Cu₄ScY₃ (Im3̄m), Sr atom occupying a Sc lattice site (Sr_{Sc}), 1-in-4 replacement by DFT (PBE) => lattice parameter a 6.917 Å, average nearest-neighbor distance at the 8-coordinate dopant site 3.216 Å, relative change in volume per atom 2.481 %
PtS (P42/mmc) by PET-OMat-S (machine-learned potential) => volume 19.0 A^3/atom; vs experiment: volume 18.36 Å³/atom (diffraction)
K4PtNi (R-3m) by DFT (PBEsol) => maximum atom-resolved spin moment 0.110 Bohr magnetons
InGaSe2 (R3m), sheet, 2 layers by MS2 (remark: doubtful) => valence band maximum below the vacuum level 5.96 eV